compound & symmetry & case & theory & remark & result & experimental value \\
\hline
CuAgSe4O10 & P-1 & - & HSE06+D3(BJ) & - & largest local spin magnetic moment μ_spin 0.736 μ_B & - \\
Ca2VO3 & Immm & +1.6% uniaxial strain along [010] & BLYP & - & largest local spin magnetic moment μ_spin 2.405 μ_B & - \\
Cu2MnSiSe2Te2 & Fmm2 & - & revTPSS & - & largest local spin magnetic moment μ_spin 4.239 μ_B & - \\
A-Gd2O3 & - & +2.25% shear, axes [1-100] and [0001] & PBEsol+SOC & - & largest local spin magnetic moment μ_spin 6.736 μ_B; maximum on-site orbital magnetic moment (absolute value) 0.016 μ_B & - \\
GeCrTe3 & R-3 & - & r²SCAN & - & largest local spin magnetic moment μ_spin 3.318 μ_B & ordered moment = 3 μB (layered van der Waals crystal, ferromagnetic, single crystal, for Cr, 10 K, magnetization) \\
Mn2CoIn & P4mm & - & r²SCAN & doubtful: a reported test of magnetic order or of stability may not show what is said of it & largest local spin magnetic moment μ_spin 3.768 μ_B & - \\
CuAlF5 & Immm & - & vdW-DF2 & - & largest local spin magnetic moment μ_spin 0.771 μ_B & - \\
AgNi2AlO4 & I-42m & - & GGA-PBEsol & - & largest local spin magnetic moment μ_spin 1.486 μ_B & - \\
chalcopyrite AgFeSe2 & - & - & r²SCAN & - & largest local spin magnetic moment μ_spin 3.518 μ_B & - \\
Sr2MnO2Cl2 & I4/mmm & +0.8% uniaxial strain along [001] & r²SCAN & - & largest local spin magnetic moment μ_spin 4.231 μ_B; strain energy 0.271 meV/atom; longitudinal stress in uniaxial tension (+) or compression (−) 0.549 GPa & - \\
Cs2Ni2CoS4 & Fmmm & - & LDA+U & - & largest local spin magnetic moment μ_spin 1.123 μ_B & - \\
CoGe2I6 & C2/m & - & r²SCAN & - & largest local spin magnetic moment μ_spin 2.529 μ_B & - \\
Pb2VO4 & I4/mmm & using the Ba2VO4 cell parameters & HSE06 & - & largest local spin magnetic moment μ_spin 0.849 μ_B & - \\
MgFeF6 & R-3 & - & HSE06 & - & largest local spin magnetic moment μ_spin 3.579 μ_B & - \\
Rb2V2Br3Cl3 & Pm & - & mTASK & not the ground state & largest local spin magnetic moment μ_spin 2.818 μ_B & - \\
CrSnO4 & Cmmm & - & SOGGA & - & largest local spin magnetic moment μ_spin 2.045 μ_B & - \\